DFT results

Ba2FeTaO6 [P4/mmm], spins alternating (100) planes
functional: DFT (PBE)
calculated VBM–CBM gap: 0.00 eV

H2CdO2 [P-3m1], +1% biaxial strain in the (0001) plane, other dimensions held
functional: r²SCAN+D3(BJ)
calculated VBM–CBM gap: 2.20 eV
experiment: H2CdO2 (P-3m1): band gap = 4.45 eV (nanostructure, 40 nm, optical absorption)

AlAs2B3N2 [P3m1, no. 156]
functional: PET-OMAD-S (machine-learned potential)
E_form: -0.21 eV/atom

AlH4Rb [I-4m2, no. 119]
functional: DFT (PBEsol)
remark: doubtful
mean distance to the closest neighbouring atom: 1.844 Å
unit cell dimension a: 6.889 Å
average Al-site bond length (4 nearest neighbors): 1.642 Å

IrO5W [Amm2, no. 38]
functional: DFT (PBEsol)
DOS near E_F (about ±0.2 eV): 0.242 states/eV per atom

AgLa3S7Si [P63, no. 173], -0.5% (0001) biaxial strain
functional: PBE+D3(BJ)
directional harmonic mean hole mass ⟨1/m_h*⟩⁻¹: 1.251 m₀

AlMo4Se8 [R3m, no. 160]
functional: DFT (PBEsol)
remark: doubtful: it includes the strain energy of another functional's geometry
E_form: -0.64 eV/atom

AgAuF4 [I4/mcm, no. 140], -2% (001) biaxial strain
functional: r2SCAN meta-GGA
volume: 14.4 Å³/atom
experiment: unstrained AgAuF4 (I4/mcm): volume = 15.12 Å³/atom (diffraction)

Br3CdCl3Cs2Sn [Pmmm, no. 47]
functional: MACE-MPA-0 (machine-learned potential)
E_form: -1.49 eV/atom

LuYAl2O6 [P4/mmm]
functional: AM05
average electron effective mass: 0.45 m₀

NbO6Rb2Ta [Pm, no. 6]
functional: PBE0@PBE
calculated VBM–CBM gap: 4.60 eV

MgO2Zn [P3m1, no. 156]
functional: MACE-MPA-0 (machine-learned potential)
G_Hill: 43.37 GPa
E_VRH: 116.7 GPa
stiffness matrix element C11: 194.4 GPa
stiffness matrix element C12: 106.6 GPa
stiffness matrix element C13: 90.51 GPa
stiffness matrix element C33: 174.0 GPa